DFT results

We ran DFT-PBE on orthorhombic TaNbZr$_{2}$Si$_{4}$ (Pmmm, #47) (under 2.5 GPa pressure) and found that its density of states within about 0.2 eV of the Fermi level is 0.461 states/eV per atom. When orthorhombic W$_{2}$Re (Fmmm, #69) ((001) in-plane biaxial strain of +2%, no out-of-plane cell relaxation) is calculated with TPSS, the density of states within about 0.2 eV of the Fermi level is 0.780 states/eV per atom and the mean Fermi velocity is 6.414 10⁵ m/s. When tetragonal YNi$_{2}$Si$_{2}$ (I4/mmm, #139) (+2% [001] uniaxial strain) is calculated with DFT-PBE, the density of states within about 0.2 eV of the Fermi level is 0.675 states/eV per atom, the energy relative to the unstrained cell is 2.832 meV/atom and the uniaxial stress, positive in tension is 2.910 GPa. We ran vdW-DF-C09 on rhombohedral Fe$_{3}$In$_{2}$ (R$\bar{3}$m, #166) (+0.5% equibiaxial strain in (0001)) and found that its density of states within about 0.2 eV of the Fermi level is 0.860 states/eV per atom, its spin polarisation near the Fermi level is -48.65 % and its largest spin moment on one atom is 2.018 μB. We ran DFT-PBEsol on RuScLa<sub>2</sub>O<sub>6</sub> (P4/mmm, No. 123) and found that its density of states within about 0.2 eV of the Fermi level is 0.336 states/eV per atom, its spin polarisation near the Fermi level is -22.62 % and its largest spin moment on one atom is 0.515 μB. When SrCd2S3 (Cmmm) is calculated with DFT-PBEsol, the density of states within about 0.2 eV of the Fermi level is 0.153 states/eV per atom. When CdAl2CSi (P3m1) (at 3 GPa) is calculated with DFT-PBE (remark: doubtful), the density of states within about 0.2 eV of the Fermi level is 0.369 states/eV per atom. When face-centered cubic Pd is calculated with DFT-PBE, the density of states within about 0.2 eV of the Fermi level is 2.248 states/eV per atom, the mean Fermi velocity is 2.744 10⁵ m/s, the shear modulus (Hill average) is 42.24 GPa, the Young's modulus (Hill average) is 116.9 GPa, the elastic constant C11 is 198.8 GPa and the elastic constant C12 is 153.1 GPa. When Pd (Fm-3m) is measured, the shear modulus is 43 GPa (polycrystal, 298 K, coarse-grained, ultrasonic), the Young's modulus is 124 GPa (in tension), the C11 is 234.1 GPa (0 K, low-temperature limit) and the C12 is 176 GPa (fcc, 298 K). When fcc Al is calculated with revPBE, the density of states within about 0.2 eV of the Fermi level is 0.398 states/eV per atom, the mean Fermi velocity is 15.03 10⁵ m/s, the shear modulus (Hill average) is 30.85 GPa, the Young's modulus (Hill average) is 81.64 GPa, the elastic constant C11 is 112.0 GPa and the elastic constant C12 is 59.44 GPa. In the lab, it shows a shear modulus of 26 GPa (bulk), a Young's modulus of 72 GPa (fcc, 293 K), a C11 of 107 GPa (fcc, single crystal) and a C12 of 62.2 GPa (single crystal, 293 K, isothermal). When LaNiHgSi (Cmmm) (+2% biaxial strain in the (001) plane) is calculated with DFT-PBEsol, the density of states within about 0.2 eV of the Fermi level is 0.706 states/eV per atom. When B2 YRh is calculated with DFT-r2SCAN, the density of states within about 0.2 eV of the Fermi level is 0.486 states/eV per atom. When Co2Pt2GaGe (P-6m2) is calculated with DFT-PBEsol, the density of states within about 0.2 eV of the Fermi level is 0.982 states/eV per atom, the spin polarisation near the Fermi level is -49.04 % and the largest spin moment on one atom is 1.173 μB. When Pt2Co2GeSi3 (Pm) is calculated with DFT-PBE, the density of states within about 0.2 eV of the Fermi level is 0.215 states/eV per atom. When TiF (Fm-3m) (at 10 GPa) is calculated with DFT-PBEsol, the density of states within about 0.2 eV of the Fermi level is 0.995 states/eV per atom. When orthorhombic TiWSi$_{4}$ (Cmmm, #65) is calculated with r2SCAN+rVV10, the density of states within about 0.2 eV of the Fermi level is 0.344 states/eV per atom. When hexagonal MnIn$_{2}$TiO$_{6}$ (P$\bar{6}$m2, #187) is calculated with DFT (LDA) (remark: doubtful: the average over energy may be far from the value at the Fermi level itself, and can even change the other way), the density of states within about 0.2 eV of the Fermi level is 0.343 states/eV per atom and the spin polarisation near the Fermi level is -16.46 %. When tetragonal Ca$_{2}$TiCrO$_{6}$ (P4/mmm, #123) is calculated with DFT-PBEsol, the density of states within about 0.2 eV of the Fermi level is 0.262 states/eV per atom, the spin polarisation near the Fermi level is 99.73 % and the largest spin moment on one atom is 1.778 μB. We ran DFT-PBEsol on monoclinic HfGeSi (C2/c, #15) and found that its density of states within about 0.2 eV of the Fermi level is 0.308 states/eV per atom. We ran WC on rhombohedral Os$_{2}$CdZn$_{4}$Ga (R$\bar{3}$m, #166) and found that its density of states within about 0.2 eV of the Fermi level is 0.391 states/eV per atom. We ran WC on hexagonal LaAuIn (P$\bar{6}$2m, #189) and found that its density of states within about 0.2 eV of the Fermi level is 0.501 states/eV per atom. We ran DFT-PBE on Ba4MgCdSn2 (R-3m) and found that its density of states within about 0.2 eV of the Fermi level is 0.240 states/eV per atom. When cubic MnNi$_{2}$In (Fm$\bar{3}$m, #225) (keeping the MnCu$_{2}$In lattice) is calculated with PW91, the density of states within about 0.2 eV of the Fermi level is 0.737 states/eV per atom, the mean Fermi velocity is 4.528 10⁵ m/s, the spin polarisation near the Fermi level is -36.39 % and the largest spin moment on one atom is 3.592 μB. As measured, unstrained MnNi2In (Fm-3m) has an ordered moment of 3.7 μB (for Mn, 15 K, XMCD). When orthorhombic Au$_{2}$AgIn (Pmm2, #25) is calculated with DFT-PBE, the density of states within about 0.2 eV of the Fermi level is 0.265 states/eV per atom and the mean Fermi velocity is 11.29 10⁵ m/s. We ran optB88-vdW on orthorhombic NbWMo (Fmm2, #42) (+3.6% equibiaxial strain in (001)) and found that its density of states within about 0.2 eV of the Fermi level is 0.525 states/eV per atom and its mean Fermi velocity is 7.704 10⁵ m/s. We ran DFT-PBE on hexagonal Co$_{4}$AlSi (P$\bar{6}$m2, #187) and found that its density of states within about 0.2 eV of the Fermi level is 1.546 states/eV per atom, its spin polarisation near the Fermi level is -47.03 % and its largest spin moment on one atom is 0.775 μB. We ran DFT-r2SCAN on tetragonal PtCoNiAl (P4mm, #99) and found that its density of states within about 0.2 eV of the Fermi level is 0.914 states/eV per atom, its mean Fermi velocity is 2.524 10⁵ m/s, its spin polarisation near the Fermi level is -45.04 % and its largest spin moment on one atom is 1.617 μB. We ran DFT-PBEsol on rhombohedral GaBPAs (R3m, #160) and found that its density of states within about 0.2 eV of the Fermi level is 0.071 states/eV per atom. When tetragonal ZrNbCN (P4/mmm, #123) is calculated with DFT-PBEsol, the density of states within about 0.2 eV of the Fermi level is 0.358 states/eV per atom and the mean Fermi velocity is 7.887 10⁵ m/s. When monoclinic NiZnS$_{2}$ (C2/m, #12) is calculated with DFT-PBEsol (remark: doubtful), the density of states within about 0.2 eV of the Fermi level is 0.166 states/eV per atom. When MnRhCd2 (Fm-3m) is calculated with DFT-PBEsol, the density of states within about 0.2 eV of the Fermi level is 0.558 states/eV per atom, the mean Fermi velocity is 4.706 10⁵ m/s, the spin polarisation near the Fermi level is -29.75 % and the largest spin moment on one atom is 3.479 μB. We ran DFT-PBEsol on L11 NiCu (R$\bar{3}$m, #166) (-1.2% equibiaxial strain in (0001)) (remark: doubtful) and found that its density of states within about 0.2 eV of the Fermi level is 0.819 states/eV per atom, its spin polarisation near the Fermi level is -21.09 % and its largest spin moment on one atom is 0.184 μB. When orthorhombic CsNO (Amm2, #38) is calculated with r2SCAN+D4, the density of states within about 0.2 eV of the Fermi level is 1.384 states/eV per atom and the mean Fermi velocity is 1.774 10⁵ m/s.